DFT results

Pb2FeNbO6 in P4/mmm, +1.6% biaxial strain in the (001) plane by PBEsol (remark: doubtful) -> volume 13 Å³ per atom
Sc2Ge2Te5 in P-3m1, -1% biaxial strain in the (11-20) plane by r2SCAN+rVV10 -> volume 28 Å³ per atom
zinc-blende ZnTe by PBE+D3(BJ) -> volume 29 Å³ per atom [measured: volume = 28.08 Å³/atom (diffraction)]
selenium dioxide in No. 26 by PBE+D3(BJ) -> volume 15 Å³ per atom [measured: SeO2 (P42/mbc): volume = 14.75 Å³/atom (286 K, diffraction)]
bismuth telluride in No. 166, -0.8% (0001) biaxial strain by LDA -> volume 33 Å³ per atom [measured: unstrained Bi2Te3 (R-3m): volume = 33.95 Å³/atom (diffraction)]
L10 PtPd in P4/mmm by EAM (force field) -> volume 15 Å³ per atom
titanium carbide in No. 186 by PET-OMAD-S (machine-learned potential) -> volume 12 Å³ per atom [measured: TiC (Fm-3m): volume = 10.13 Å³/atom (diffraction)]
PdPtGeSi in No. 6, +3% (010) biaxial strain by PBEsol -> volume 16 Å³ per atom
HgPbSTe in No. 25 by r2SCAN -> volume 30 Å³ per atom
2H-silicon carbide, under uniaxial strain of +1% in the [0001] direction by MACE-MPA-0+D3(BJ) (machine-learned potential) -> volume 10 Å³ per atom [measured: unstrained SiC (P63mc): volume = 10.34 Å³/atom (diffraction)]
PZT 50/50 in No. 123 by PBE -> volume 14 Å³ per atom
cubic aluminum phosphide by PBE+D3(BJ) -> volume 20 Å³ per atom